First-principles data

| crystal | symmetry | case | method | result | measured |
|---|---|---|---|---|---|
| SnCoNaO4 | P-6 | - | DFT (r2SCAN) | V/N 10.5 Å^3/atom | - |
| AlPtLi2 | F-43m | - | DFT (r2SCAN) | V/N 13.6 Å^3/atom | volume 13.47 Å³/atom (diffraction) |
| Ho5O5BrCl4 | P4/ncc | - | r²SCAN+rVV10 | shear modulus G 20 GPa; elastic modulus 50 GPa | - |
| CuZrSiP | P4/nmm | - | DFT (r2SCAN) | ρ 5.83 g/cm3; ΔE vs. competing phases 18 meV per atom; cohesion energy 5.20 eV atom⁻¹; DOS(E_F) 0.14 per eV per atom | - |
| MnAs | Pnma | - | DFT (PBE) | ρ 7.56 g/cm3; ΔE vs. competing phases -54 meV per atom; cohesion energy 3.68 eV atom⁻¹; DOS(E_F) 0.56 per eV per atom | MnAs (P63/mmc): density 6.18 g/cm³ |
| Tl3Cs2I5Br2 | Amm2 | - | r²SCAN+rVV10 | ρ 5.32 g/cm3; ΔE vs. competing phases 31 meV per atom; cohesion energy 2.60 eV atom⁻¹ | - |
| TiNi2Al4Si3 | I4/mmm | - | DFT (PBE) | formation energy per atom -0.37 eV atom⁻¹ | - |
| Co2Fe3 | R-3m | transition: Curie | PBE linear response | Weiss temperature from linear-response exchange parameters 2157 K; magnon band width W_mag (linear-response method) 1335 meV; spin-wave stiffness D from linear response 487 meV Å² | - |
| Ru2ThP2 | P4/nmm | - | DFT (r2SCAN) | V/N 16.6 Å^3/atom | - |
| BaP2O6 | P1 | - | DFT (r2SCAN) | magnetization M 0.00 μB per atom | - |
| Ag3F8 | P-1 | - | DFT (r2SCAN) | V/N 14.1 Å^3/atom | Ag3F8 (P21/c): volume 13.71 Å³/atom (diffraction) |
| SrTlCs2Br5 | P21/m | - | DFT (r2SCAN) | ρ 4.39 g/cm3; ΔE vs. competing phases 44 meV per atom; cohesion energy 3.22 eV atom⁻¹ | - |